DFT results

Co6Ge5SiZr (P6mm, #183), under an applied pressure of 5 GPa
functional: DFT-PBEsol
V/N: 12.4 A^3/atom

sodium bismuth disulfide (NaBiS2) (P4/mmm, #123), under an applied pressure of 4 GPa
functional: PW91
V/N: 21.9 A^3/atom

CaO6Sc2Sn (R3, #146)
functional: DFT-PBE
V/N: 12.8 A^3/atom

N2RuTa (P-6, #174), under an applied pressure of 3 GPa
functional: MACE-MPA-0 (machine-learned potential)
V/N: 10.7 A^3/atom

Pb2BiPS6 (C2/m)
functional: DFT-PBE
V/N: 23.7 A^3/atom

FeNbTe3 (P21/m), spins alternating (010) planes
functional: PBE+D3(BJ)
V/N: 24.0 A^3/atom

Ruddlesden-Popper Ba2S4Zr
functional: PET-OMat-S (machine-learned potential)
V/N: 28.3 A^3/atom

muriate of potash (KCl)
functional: DFT-PBE
V/N: 32.5 A^3/atom
measured: volume = 31.08 Å³/atom (298 K, diffraction)

Bi2NbTa (Cm, #8)
functional: DFT-PBE
V/N: 23.3 A^3/atom

rock-salt lanthanum mononitride (Fm-3m, #225)
functional: PET-OMAD-S (machine-learned potential)
V/N: 18.5 A^3/atom
measured: volume = 18.62 Å³/atom (diffraction)

GeO2 (Fddd)
functional: PBE+D3
V/N: 16.8 A^3/atom
measured: GeO2 (P42/mnm): volume = 9.20 Å³/atom (diffraction)

MgO2Zn (R3m, #160), under an applied pressure of 12 GPa
functional: DFT-PBE
V/N: 11.3 A^3/atom

B2 CoFe (Pm-3m, #221)
functional: DFT-PBEsol
V/N: 11.0 A^3/atom
measured: volume = 11.66 Å³/atom (diffraction)

TaGe2 (P6222)
functional: DFT-PBEsol
V/N: 15.8 A^3/atom
measured: volume = 15.79 Å³/atom (diffraction)

HfPtSe2Te2 (P2/m, #10)
functional: PBE+D3(BJ)
V/N: 25.0 A^3/atom

AsIn2P (P3m1, #156), +2% biaxial strain parallel to (0001)
functional: GFN1-xTB (tight binding)
V/N: 28.0 A^3/atom

HfMoCN (P-6)
functional: PW91
V/N: 12.1 A^3/atom

Mo3Ni3B (Fd-3m)
functional: DFT-PBE
V/N: 12.4 A^3/atom

CaF2 (Fm-3m), -1% uniaxial strain along [001]
functional: MACE-MPA-0 (machine-learned potential)
V/N: 14.0 A^3/atom
measured: unstrained CaF2 (Fm-3m): volume = 13.59 Å³/atom (diffraction)

Al2InSb3 (P1, #1), +4.5% axial strain in the [001] direction
functional: r2SCAN+D3(BJ)-ATM
V/N: 31.5 A^3/atom

BiNaO6Sn2 (R3, #146), under an applied pressure of 4 GPa
functional: DFT (LDA)
V/N: 12.3 A^3/atom

CGe2Si3 (P3m1, #156)
functional: PET-OMat-S (machine-learned potential)
V/N: 17.7 A^3/atom

vacancy-ordered double perovskite caesium hexachloroplatinate
functional: DFT-PBEsol
V/N: 29.4 A^3/atom
measured: volume = 29.35 Å³/atom (diffraction)

P4TlY3Zn (P-43m, #215)
functional: DFT-PBE
V/N: 30.2 A^3/atom

rock-salt HfN (Fm-3m), -2.4% biaxial strain in the (001) plane
functional: DFT-PBEsol
V/N: 10.9 A^3/atom
measured: unstrained HfN (Fm-3m): volume = 11.53 Å³/atom (diffraction)

NaCdP (P63mc)
functional: PET-OMAD-S (machine-learned potential)
V/N: 25.0 A^3/atom

C2GeRe4SiY2 (Amm2, #38), -3.6% biaxial strain parallel to (001)
functional: DFT-PBEsol
V/N: 15.0 A^3/atom

indium antimonate (InSbO4) (P-4m2, #115)
functional: DFT-PBEsol
V/N: 11.4 A^3/atom

Au2S4W (P-42m, #111), -1.5% axial strain in the [110] direction
functional: PET-OMat-S+D3(BJ) (machine-learned potential)
V/N: 24.2 A^3/atom

tin(IV) sulfide (SnS2) (I-42d, #122)
functional: DFT-PBEsol
V/N: 27.3 A^3/atom

cubic SrZrO3 (Pm-3m)
functional: TPSS
V/N: 14.4 A^3/atom
measured: SrZrO3 (Pnma): volume = 13.79 Å³/atom (diffraction)

S2SeZn3 (I-4m2, #119), -1.5% biaxial strain parallel to (001)
functional: PET-OMAD-S (machine-learned potential)
V/N: 20.0 A^3/atom